Q: What does LDA give for NbCo4Pt (space group F-43m) (remark: without LO-TO splitting)?
A: The highest phonon wavenumber at q = 0 (without LO–TO splitting) is 396 cm-1.

Task: estimate the r2SCAN+D3(BJ) result for carbon dioxide (space group Pbcn) (remark: without LO-TO splitting).
Answer: highest phonon wavenumber at q = 0 (without LO–TO splitting) 2402 cm-1
Experiment gives CO2 (alpha-CO2 (cubic), Pa-3) a highest zone-centre phonon of 2344 cm⁻¹ (film, 65 K, infrared transmission spectroscopy).

Q: What does MACE-MPA-0 (machine-learned potential) give for CsNa<sub>2</sub>SbSe<sub>4</sub> (space group I-42m) (remark: without LO-TO splitting)?
A: The highest phonon wavenumber at q = 0 (without LO–TO splitting) is 231 cm-1.

Task: estimate the PET-OMat-S (machine-learned potential) result for AuSnAs (space group C2) (remark: without LO-TO splitting).
Answer: highest phonon wavenumber at q = 0 (without LO–TO splitting) 222 cm-1

Q: What does PET-OMat-S+D3(BJ) (machine-learned potential) give for C<sub>4</sub>H<sub>5</sub>N<sub>3</sub>Se (space group P-1) (remark: without LO-TO splitting)?
A: The highest phonon wavenumber at q = 0 (without LO–TO splitting) is 3117 cm-1.

Task: estimate the PET-OMat-S (machine-learned potential) result for Mn<sub>4</sub>NbGa<sub>3</sub> (space group I4/mmm) (remark: without LO-TO splitting).
Answer: highest phonon wavenumber at q = 0 (without LO–TO splitting) 262 cm-1

Q: What does PBEsol give for trimanganese silicide (space group Pm-3n) (remark: without LO-TO splitting)?
A: The highest phonon wavenumber at q = 0 (without LO–TO splitting) is 404 cm-1.

Q: What does PBEsol give for Li<sub>2</sub>CdGeTe<sub>4</sub> (space group I-42m) (remark: without LO-TO splitting)?
A: The highest phonon wavenumber at q = 0 (without LO–TO splitting) is 359 cm-1.

Task: estimate the PET-OMat-S (machine-learned potential) result for HgMgTe<sub>2</sub> (space group P3m1) (remark: without LO-TO splitting).
Answer: highest phonon wavenumber at q = 0 (without LO–TO splitting) 232 cm-1

Task: estimate the PBEsol result for BaSn5 (space group P6/mmm) (remark: without LO-TO splitting).
Answer: highest phonon wavenumber at q = 0 (without LO–TO splitting) 131 cm-1

Q: What does PBEsol give for Ni<sub>2</sub>AuIn (space group P4/mmm) (remark: without LO-TO splitting)?
A: The highest phonon wavenumber at q = 0 (without LO–TO splitting) is 227 cm-1.

Task: estimate the PET-OMat-S (machine-learned potential) result for NiPd<sub>3</sub>InBi (space group P3m1) (remark: without LO-TO splitting).
Answer: highest phonon wavenumber at q = 0 (without LO–TO splitting) 171 cm-1

Task: estimate the rVV10 result for C<sub>7</sub>H<sub>9</sub>NO<sub>6</sub>S (space group P-1) (at 0.5 GPa) (remark: without LO-TO splitting).
Answer: highest phonon wavenumber at q = 0 (without LO–TO splitting) 3137 cm-1

Task: estimate the PET-OMat-S (machine-learned potential) result for Au2CuPbSe4 (space group I-42m) (remark: without LO-TO splitting).
Answer: highest phonon wavenumber at q = 0 (without LO–TO splitting) 185 cm-1

Q: What does EAM (force field) give for Ta7Pd6 (space group R-3m) (remark: without LO-TO splitting)?
A: The highest phonon wavenumber at q = 0 (without LO–TO splitting) is 285 cm-1.

Task: estimate the PET-OMat-S (machine-learned potential) result for Sr<sub>2</sub>Co<sub>2</sub>CuO<sub>5</sub> (space group Amm2) (remark: without LO-TO splitting).
Answer: highest phonon wavenumber at q = 0 (without LO–TO splitting) 540 cm-1

Q: What does PBEsol give for Y<sub>2</sub>GaAl (space group P4/mmm) (remark: without LO-TO splitting)?
A: The highest phonon wavenumber at q = 0 (without LO–TO splitting) is 234 cm-1.

Task: estimate the HSE06 result for CaYCu<sub>2</sub>Sn<sub>2</sub> (space group P-3m1) (remark: without LO-TO splitting).
Answer: highest phonon wavenumber at q = 0 (without LO–TO splitting) 193 cm-1

Q: What does PET-OMat-S (machine-learned potential) give for NbCo<sub>3</sub> (space group I4/mmm) (remark: without LO-TO splitting)?
A: The highest phonon wavenumber at q = 0 (without LO–TO splitting) is 231 cm-1.

Q: What does PBEsol give for willemite-II Si3N4 (space group I-43d) (remark: without LO-TO splitting)?
A: The highest phonon wavenumber at q = 0 (without LO–TO splitting) is 921 cm-1.
Measurements on Si3N4 (P63/m) find a highest zone-centre phonon of 1047 cm⁻¹ (Raman).

Task: estimate the MACE-MPA-0 (machine-learned potential) result for Mg<sub>2</sub>AlSi<sub>2</sub> (space group Immm) (remark: without LO-TO splitting).
Answer: highest phonon wavenumber at q = 0 (without LO–TO splitting) 327 cm-1

Q: What does PET-OMat-S (machine-learned potential) give for Mo<sub>8</sub>Sn (space group I4/mmm) (remark: without LO-TO splitting)?
A: The highest phonon wavenumber at q = 0 (without LO–TO splitting) is 218 cm-1.

Q: What does PET-OMat-S (machine-learned potential) give for Li3AuI4 (space group Amm2) (remark: without LO-TO splitting)?
A: The highest phonon wavenumber at q = 0 (without LO–TO splitting) is 309 cm-1.

Q: What does PET-OMat-S (machine-learned potential) give for RuBi<sub>2</sub> (space group Fm-3m) (remark: without LO-TO splitting)?
A: The highest phonon wavenumber at q = 0 (without LO–TO splitting) is 132 cm-1.

Task: estimate the MACE-MPA-0 (machine-learned potential) result for Al<sub>3</sub>PtAu<sub>2</sub> (space group P4/mmm) (remark: doubtful: it relaxed to a cell whose proportions differ from the given one's by over 8%; without LO-TO splitting).
Answer: highest phonon wavenumber at q = 0 (without LO–TO splitting) 271 cm-1

Task: estimate the PBEsol result for Fr3NaBrCl3 (space group Amm2) (remark: without LO-TO splitting).
Answer: highest phonon wavenumber at q = 0 (without LO–TO splitting) 155 cm-1

Task: estimate the SevenNet-0 (machine-learned potential) result for kotulskite (palladium monotelluride) (remark: without LO-TO splitting).
Answer: highest phonon wavenumber at q = 0 (without LO–TO splitting) 101 cm-1

Q: What does MACE-MPA-0 (machine-learned potential) give for CoPd2PtS6 (space group R-3) (remark: without LO-TO splitting)?
A: The highest phonon wavenumber at q = 0 (without LO–TO splitting) is 283 cm-1.

Task: estimate the SevenNet-l3i5 (machine-learned potential) result for SrMg<sub>2</sub>PbTe<sub>4</sub> (space group P2/m) (remark: without LO-TO splitting).
Answer: highest phonon wavenumber at q = 0 (without LO–TO splitting) 182 cm-1

Task: estimate the PET-OMAD-S (machine-learned potential) result for AuPAs (space group P2<sub>1</sub>3) (remark: without LO-TO splitting).
Answer: highest phonon wavenumber at q = 0 (without LO–TO splitting) 331 cm-1

Task: estimate the r2SCAN+D3(BJ) result for borazine (BNH<sub>2</sub>) (at 2 GPa) (remark: without LO-TO splitting).
Answer: highest phonon wavenumber at q = 0 (without LO–TO splitting) 3603 cm-1
Measurements on BNH2 (P43212) at ambient pressure find a highest zone-centre phonon of 3442 cm⁻¹ (105 K, ATR infrared spectroscopy).

Q: What does EAM (force field) give for Au2Pb (space group Fd-3m) (-1% biaxial strain in the (001) plane) (remark: without LO-TO splitting)?
A: The highest phonon wavenumber at q = 0 (without LO–TO splitting) is 130 cm-1.